When C substituting for N in gamma-Ge3N4 [Fd-3m] (1 in 16) is calculated with GGA-PBE, the substitution energy is 2.86 eV.
When a Sb_Se center in ZrSnS₃Se [P3m1, No. 156] (1-in-4 replacement) is calculated with r2SCAN+D3(BJ), the lattice parameter a is 3.695 Å, the lattice constant c is 12.15 Å, the average distance from the impurity site to the 3 nearest atoms is 2.899 Å and the change in average atomic volume is 1.364 %.
We ran PBE+D3(BJ) on the (100) surface of Au3In [Pmmn] (7.1 Å film) and found that its calculated band gap is 0.00 eV.
When AgInTe2 (I-42d) is measured, the formation enthalpy is -115.1 kJ/mol (powder, 298 K, solid-state EMF at 420-489 K). We ran PW91 on AgInTe₂ [R3m, No. 160] (remark: doubtful: it includes the strain energy of another functional's geometry) and found that its ΔHf is -0.02 eV/atom.